hexagonal manganese bismuthide (P6_3/mmc) was studied in rVV10, where its V/N equals 24 Å³/atom. In the lab, it shows a volume of 24.50 Å³/atom (diffraction). Within PBE, monoclinic Ti2Nb5 (C2/m) is found to have a V/N of 18 Å³/atom. alpha-quartz silicon(IV) oxide (under biaxial strain of +2% in the (0001) plane) was studied in rev-vdW-DF2, where its V/N equals 13 Å³/atom. Experiment gives unstrained SiO2 (P3221) a volume of 12.55 Å³/atom (diffraction). Within PBE, tetragonal GaSc4Al2N7 (I4mm) is found to have a V/N of 11 Å³/atom. Within LDA, trigonal SnGe2Se2Te (P3m1) is found to have a V/N of 24 Å³/atom. monoclinic Ti2NbVN4 (C2/m) (under biaxial strain of -0.8% in the (100) plane) was studied in r2SCAN, where its V/N equals 10 Å³/atom. Within CHGNet 0.3.0 (machine-learned potential), rhombohedral HgGaSn2O6 (R3) (under biaxial strain of +2% in the (0001) plane) is found to have a V/N of 13 Å³/atom. YSc5N6 (Pmmm) (-2% biaxial strain in the (001) plane) was studied in MACE-MPA-0 (machine-learned potential), where its V/N equals 12 Å³/atom. tetragonal NaLaSn2O6 (P4/mmm) was studied in PBEsol, where its V/N equals 13 Å³/atom. orthorhombic Fe6CoNi (Amm2) (under biaxial strain of +1% in the (001) plane) was studied in PBEsol, where its V/N equals 11 Å³/atom. Within PET-OMat-S (machine-learned potential), monoclinic CdMnS2 (Cm) (uniaxial strain ε = -1.6% along [010]) is found to have a V/N of 24 Å³/atom. Ba2TiSnO6 (P4/mmm) was studied in PBE, where its V/N equals 14 Å³/atom. tetragonal CsLuSn2O6 (I-42m) was studied in SevenNet-l3i5 (machine-learned potential), where its V/N equals 14 Å³/atom. orthorhombic MnSnO4 (Cmmm) was studied in PBE, where its V/N equals 11 Å³/atom. cubic cobalt metal (Fd-3m) was studied in RPBE, where its V/N equals 12 Å³/atom. Measurements on Co (Fm-3m) find a volume of 11.13 Å³/atom (diffraction). Within GFN1-xTB (tight binding), WMo3S6Se2 (P3m1) (+3% biaxial strain in the (0001) plane) (remark: doubtful: it relaxed to a cell whose proportions differ from the given one's by over 8%) is found to have a V/N of 19 Å³/atom. Within PET-OMat-S (machine-learned potential), cubic TiGe (F-43m) is found to have a V/N of 25 Å³/atom. orthorhombic Cd4HgSe2Te3 (Imm2) (under biaxial strain of -0.5% in the (100) plane) was studied in PBE, where its V/N equals 34 Å³/atom. Within LDA, monoclinic Mg3SnO4 (Cm) is found to have a V/N of 13 Å³/atom. Within SevenNet-l3i5 (machine-learned potential), orthorhombic Pb2ZrSnO6 (Pmm2) is found to have a V/N of 15 Å³/atom. Within PBE, monoclinic FeCoNi2B4 (Cm) is found to have a V/N of 8 Å³/atom. Within r2SCAN, ZrV5CN5 (P3m1) (+2% biaxial strain in the (0001) plane) is found to have a V/N of 9 Å³/atom. Within MACE-MPA-0 (machine-learned potential), CaCl2-type vanadium(IV) oxide is found to have a V/N of 10 Å³/atom. Experiment gives VO2 (P21/c) a volume of 9.79 Å³/atom (diffraction). Within SevenNet-l3i5 (machine-learned potential), trigonal ZrCrN2 (P-3m1) (remark: not the ground state) is found to have a V/N of 11 Å³/atom.